Calculations on PtPdS2 (space group I4_122, no. 98) with revTPSS yield a volume of 18.6 Å³/atom.

Calculations on Rb2NiF6 (rubidium hexafluoronickelate(IV)) (space group Fm-3m, no. 225) with PET-OMAD-S (machine-learned potential) yield a volume of 16.7 Å³/atom. Experiment gives Rb2NiF6 (Fm-3m) a volume of 16.83 Å³/atom (diffraction).

Calculations on rhombohedral antimony (space group R-3m, no. 166) with DFT-PBE yield a volume of 31.8 Å³/atom. In experiments on it, the volume is 30.21 Å³/atom (299 K, diffraction).

With PBE+D3(BJ), we obtain for InSbSeTe2 (space group R3m, no. 160) a volume of 28.9 Å³/atom.

With DFT-PBEsol, we obtain for AuCd3P6 (space group P-1, no. 2) a volume of 20.2 Å³/atom.

With DFT-r2SCAN, we obtain for CsNiCl3-type cesium cadmium bromide a volume of 35.2 Å³/atom. Experiment gives CsCdBr3 (P63mc) a volume of 34.87 Å³/atom (293 K, diffraction).

With DFT-PBEsol, we obtain for Pd6SiGe2 (space group P-6, no. 174) a volume of 14.5 Å³/atom.

With DFT-PBEsol, we obtain for TaInS2Se2 (space group P2_1/c, no. 14) a volume of 21.1 Å³/atom.

With rev-vdW-DF2, we obtain for SnGeSeTe (space group Pmc2_1, no. 26) a volume of 28.1 Å³/atom.

Calculations on PbIn (space group I-4m2, no. 119) with DFT-PBEsol yield a volume of 28.7 Å³/atom.

With DFT-PBEsol, we obtain for rhombohedral bismuth a volume of 34.4 Å³/atom. In experiments on it, the volume is 34.99 Å³/atom (4 K, diffraction).

With SevenNet-0 (machine-learned potential), we obtain for Ga3AlMgCdO8 (space group R3m, no. 160) a volume of 11.1 Å³/atom.